| crystal | space group | system | theory | remark | result | measured |
|---|---|---|---|---|---|---|
| NbNi2 | No. 63 | +1.6% (001) biaxial strain, out-of-plane dimension fixed | HSE06 | doubtful | density of states N(E) averaged over approximately E_F ± 0.2 eV 0.353 states/eV per atom; total energy per atom referenced to zero strain 10.39 meV/atom; mean in-plane stress σ_∥ (positive = tensile) 7.732 GPa | - |
| Ag2Ga2SSeTe2 | No. 5 | +0.5% equibiaxial strain in (001) | HSE06 | - | lattice constant a 12.88 Å; cell length b 6.330 Å; lattice parameter c 5.999 Å; mass per unit volume 5.525 g/cm^3; mean nearest-neighbour distance 2.485 Å; minimum first-shell distance around Se 2.444 Å | - |
| ZrHgSe2 | R-3m | - | LAK | doubtful: it includes the strain energy of another functional's geometry | E_f -1.11 eV/atom | - |
| Ag6Au2Te3Se | R3 | - | PET-OMat-S (machine-learned potential) | - | VRH shear modulus G 6.98 GPa; VRH Young's modulus 19.84 GPa; highest Γ-point phonon frequency of the simulation cell 193.5 1/cm; mixing energy relative to Ag3AuSe2 and Ag3AuTe2 in the R32 structure 0.829 meV/atom; Hill-averaged Poisson ratio 0.421; longitudinal wave velocity of the polycrystalline aggregate 2.494 km/s | - |
| ordered ZnSe0.75Te0.25 | No. 121 | - | r2SCAN | - | lattice constant a 5.781 Å; lattice parameter c 11.54 Å; mass per unit volume 5.389 g/cm^3; mean nearest-neighbour distance 2.480 Å; mean separation ⟨d⟩ between selenium and its 4 closest neighbors 2.468 Å | - |
| La2RuZn3 | No. 166 | - | SevenNet-0 (machine-learned potential) | doubtful: it relaxed to a cell whose proportions differ from the given one's by over 8% | C44 23.21 GPa; Hill-averaged Poisson ratio 0.428 | - |
| HfSiTi | No. 129 | +2.4% strain applied along the [110] axis | HSE06 | - | minimum optical phonon frequency ω_min at the Γ point (imaginary modes negative) 103.5 1/cm | - |
| AsBi3Ga3In | No. 38 | +0.5% equibiaxial strain in (001) | LDA | - | total energy per atom referenced to zero strain 0.266 meV/atom; mean in-plane stress σ_∥ (positive = tensile) 0.333 GPa | - |
| ordered HgS0.5Se0.5 | No. 115 | - | rSCAN | - | volume 27.9 Å3/atom | - |
| SnTe | No. 62 | -3% equibiaxial strain in (100) | r2SCAN+rVV10 | - | distance from tellurium to the furthest atom in its first coordination sphere 2.973 Å; ε_⊥ (normal to the (100) plane) 0.923 % | - |
| Sr2AgSb | R-3m | - | r2SCAN | doubtful: the gap is so narrow that the bands may be inverted | electron band mass 0.16 m_e | - |
| As5Ga4In2P | No. 25 | - | B3LYP | - | calculated minimum direct energy gap 0.790 eV | - |
| Mn3Ni | No. 221 | - | PBEsol | doubtful | C44 220.1 GPa; Hill-averaged Poisson ratio 0.271; longitudinal wave velocity of the polycrystalline aggregate 7.534 km/s; polycrystalline shear wave velocity 4.221 km/s; elastic Debye temperature θ_D 643.6 K | - |
| Hf3InTi2 | No. 65 | at 1.5 GPa | MS-PBEl | - | density of states N(E) averaged over approximately E_F ± 0.2 eV 1.235 states/eV per atom | - |
| HfSi | P63/mmc | - | vdW-DF3-opt2 | doubtful: it includes the strain energy of another functional's geometry | ΔE relative to Pnma 697.1 meV/atom | - |
| Cs5CuO2Te | P4/mmm | - | MACE-MPA-0 (machine-learned potential) | - | E_f -1.10 eV/atom | - |
| CN2Nb2W | No. 38 | - | PBEsol | - | bulk modulus K 349 GPa | - |
| AlB2InP4 | No. 25 | - | RPA@r2SCAN | - | E_f -0.20 eV/atom | - |
| Cl5Cs2In | No. 107 | - | HLE16 | doubtful | hole effective mass (harmonic mean over directions) 4.817 m_e | - |
| MgZn4S4Se | R3m | +3% biaxial strain in the (0001) plane | PBEsol | - | static k value 9.4 | - |
| F6GeLiRb | No. 149 | - | HSE06 | - | calculated minimum direct energy gap 8.770 eV | - |
| Ba9Se2Te | No. 12 | - | PET-OMAD-S (machine-learned potential) | - | E_f -0.87 eV/atom | - |
| Hf2MgN | Cmcm | - | PBEsol | - | density of states N(E) averaged over approximately E_F ± 0.2 eV 0.513 states/eV per atom; VRH shear modulus G 68.14 GPa; VRH Young's modulus 170.5 GPa; Hill-averaged Poisson ratio 0.251; longitudinal wave velocity of the polycrystalline aggregate 4.540 km/s; polycrystalline shear wave velocity 2.617 km/s | - |
| As2Nb5P4Ta | No. 44 | -3% (001) biaxial strain, out-of-plane dimension fixed | r2SCAN | - | minimum optical phonon frequency ω_min at the Γ point (imaginary modes negative) 62.71 1/cm | - |
| Ba4Cl5Sb | No. 71 | - | PBEsol | - | elastic Debye temperature θ_D 176.2 K | - |
| In2S2SeTeZn | No. 1 | - | HSE06 | - | calculated band gap 1.87 eV | - |
| Pt2S2Se4Ti | No. 156 | at 2 GPa | HSE06+D3(BJ) | - | volume 18.6 Å3/atom | - |
| AcO6ScTe | No. 149 | - | PBEsol+D3(BJ) | - | E_f -2.61 eV/atom | - |
| In2Te | No. 164 | - | PBEsol | without LO-TO splitting | maximum zone-center phonon frequency (no LO-TO splitting) 116 1/cm | - |
| GeSe2 | No. 152 | - | r2SCAN-L | - | E_f -0.19 eV/atom | GeSe2 (P21/c): formation enthalpy = -102 kJ/mol (by combustion calorimetry in fluorine) |
| ClNa | No. 63 | at the lattice parameters of InCl | r2SCAN+rVV10 | - | mean nearest-neighbour distance 2.712 Å; avg. NN distance at the Na site (5 neighbors) 2.985 Å | - |
| BeS4Zn3 | No. 160 | - | r2SCAN | - | calculated band gap 3.17 eV | - |